Within HSE06, SiGe7 (P-4m2, no. 115) (uniaxially strained by -3% along [001]) is found to have a calculated band gap of 0.45 eV.

Within HSE06, NiCuO2 (I4122, no. 98) (+3% biaxial (100) strain at constant perpendicular cell length) is found to have a calculated band gap of 0.00 eV. When NiCuO2 (phase not stated) is measured, the band gap is 2.4 eV (sol-gel film on p-Si).

BaLuP2O8 (P-3m1) (+2% biaxial strain in the (0001) plane, other dimensions held) was studied in HSE03+SOC, where its calculated band gap equals 0.00 eV.

AlIr2Ca2 (Immm, no. 71) (uniaxially strained by -0.75% along [001]) was studied in r²SCAN, where its calculated band gap equals 0.00 eV.

WMnMg2O6 (P21/c, no. 14) was studied in AK13, where its calculated band gap equals 0.61 eV.

InBAsSb (P4/mmm) was studied in HSE12, where its calculated band gap equals 0.00 eV.

Within HLE17, γ-GaSe (R3m) (+1.5% uniaxial strain along [11-20]) is found to have a calculated band gap of 1.38 eV. In experiments on unstrained GaSe (R3m), the band gap is 2.0 eV.

LiNbO3-type SnZnO3 (R3c, no. 161) (biaxially strained by +1.5% in the (11-20) plane) was studied in BEEF-vdW, where its calculated band gap equals 0.96 eV. In the lab, unstrained SnZnO3 (R3c) shows a band gap of 3.4 eV.

Within B3LYP, AgSbSe (Pnma) (-0.8% uniaxial strain along [001]) (remark: doubtful: the run may have ended in a false, metastable or unconverged electronic or spin state) is found to have a calculated band gap of 0.26 eV.

A-type Pm2O3 was studied in HSE06 (remark: 4f levels left out), where its calculated band gap equals 5.34 eV.

Al2Ca2S5 (P-3m1, no. 164) was studied in r2SCAN+D3(BJ), where its calculated band gap equals 2.25 eV.

Within HSE06, Sc6LuGaO (F-43m) is found to have a calculated band gap of 0.00 eV.

ZnTiLa2As2O2 (P-4m2, no. 115) was studied in HSE06, where its calculated band gap equals 0.00 eV.

Within HSE06, GaSnF5 (C2/c, no. 15) is found to have a calculated band gap of 4.92 eV.

chalcopyrite AlCuTe2 (uniaxially strained by +0.8% along [100]) was studied in r²SCAN, where its calculated band gap equals 1.65 eV. When unstrained AlCuTe2 (chalcopyrite, I-42d) is measured, the band gap is 2.06 eV (300 K).

Cu2SiP2 (I-42d, no. 122) was studied in PBEsol+D3(BJ), where its calculated band gap equals 0.00 eV.